{"formula": "SrRu₂O₆", "sg": "#193", "expt.": "SrRu2O6 (P-31m): band gap = 0.4 eV (single crystal, 10 K, Ru L3 RIXS)", "xc": "GW (G0W0 from r²SCAN)", "theoretical E_gap [eV]": 1.57}
{"formula": "C₂₆H₃₀N₂NiO₄P₂S₄", "sg": "#2", "xc": "HSE06 hybrid DFT", "theoretical E_gap [eV]": 3.45}
{"formula": "SnSe", "sg": "R3m", "expt.": "SnSe (orthorhombic layered (GeS type), Pnma): band gap = 0.8 eV (single crystal, 300 K, optical reflectance)", "xc": "HSE06 hybrid DFT", "theoretical E_gap [eV]": 0.19}
{"formula": "CaAg₄In₆", "sg": "#121", "xc": "r2SCAN meta-GGA", "theoretical E_gap [eV]": 0.00}
{"formula": "GaAl3N4", "sg": "P-43m", "expt.": "Al0.75Ga0.25N (alloy, wurtzite, P63mc): band gap = 5.25 eV (film, 300 K, deep-UV photoluminescence)", "xc": "GW (G0W0 from r²SCAN)", "theoretical E_gap [eV]": 5.31}
{"formula": "Mg4PuN5", "sg": "I4/m", "xc": "HSE06 hybrid DFT", "theoretical E_gap [eV]": 2.26}
{"formula": "Fr₅AgO₂Te", "sg": "#123", "xc": "HSE06 hybrid DFT", "theoretical E_gap [eV]": 1.76}
{"formula": "Ti6NiAs2", "sg": "P-62m", "xc": "r2SCAN meta-GGA", "theoretical E_gap [eV]": 0.00}
{"formula": "Rb₃VCl₆", "sg": "#15", "xc": "HSE06 hybrid DFT", "theoretical E_gap [eV]": 3.05}
{"formula": "RbHgCl₃", "sg": "#12", "xc": "HSE06 hybrid DFT", "theoretical E_gap [eV]": 4.05}
{"formula": "Sc₄Ag₂GaAl", "sg": "#166", "xc": "r2SCAN meta-GGA", "theoretical E_gap [eV]": 0.00}
{"formula": "CrSbTe₄", "sg": "#12", "xc": "HSE06 hybrid DFT", "theoretical E_gap [eV]": 0.00}
{"formula": "normal spinel Mg₂TiO₄", "xc": "GW (G0W0 from r²SCAN)", "theoretical E_gap [eV]": 7.42}
{"formula": "BiBr3", "sg": "C2/m", "xc": "HSE06 hybrid DFT", "theoretical E_gap [eV]": 3.45}
{"formula": "spinel Co₃S₄", "xc": "HSE06 hybrid DFT", "theoretical E_gap [eV]": 1.58}
{"formula": "C13H16N2O3", "sg": "P-1", "xc": "HSE06 hybrid DFT", "theoretical E_gap [eV]": 4.06}
{"formula": "MgAl2Se4", "sg": "P-42m", "xc": "HSE06 hybrid DFT", "theoretical E_gap [eV]": 3.13}
{"formula": "CaV2O6", "sg": "C2/m", "xc": "GW (G0W0 from r²SCAN)", "theoretical E_gap [eV]": 5.14}
{"formula": "V₅P₆O₂₄Te", "sg": "#1", "xc": "HSE06 hybrid DFT", "theoretical E_gap [eV]": 0.30}
{"formula": "NaCeON", "sg": "#166", "xc": "r2SCAN meta-GGA", "theoretical E_gap [eV]": 1.26}
{"formula": "BaCa₂GeBr₈", "sg": "#10", "xc": "r²SCAN+rVV10", "theoretical E_gap [eV]": 3.40}
{"formula": "Sc₄Pd₅Pt₄", "sg": "#87", "xc": "r2SCAN meta-GGA", "theoretical E_gap [eV]": 0.00}
{"formula": "Li2NbO2N", "sg": "C2/c", "xc": "HSE06 hybrid DFT", "theoretical E_gap [eV]": 2.19}
{"formula": "Mn3O(PO4)3", "sg": "P21/m", "xc": "HSE06 hybrid DFT", "theoretical E_gap [eV]": 0.87}